DFT results

Compound	Symmetry	Method	Result	observed
Y₃GaS₆	Cmc2₁, #36	HSE06 hybrid DFT	computed VBM–CBM gap 3.09 eV	band gap 2.88 eV (powder, optical absorption edge)
NaLi₂TaO₄	Pmn2₁, #31	r2SCAN meta-GGA	volume per atom 12.4 Å3/atom	-
YbMn₂Sb₂	P3̄m1, #164	r2SCAN linear response	paramagnetic Curie temperature θp from linear-response theory -1145 K	-
Cs₂Co₂O₅	I2₁3, #199	r2SCAN+U	magnetic moment per atom 0.00 μB/atom	-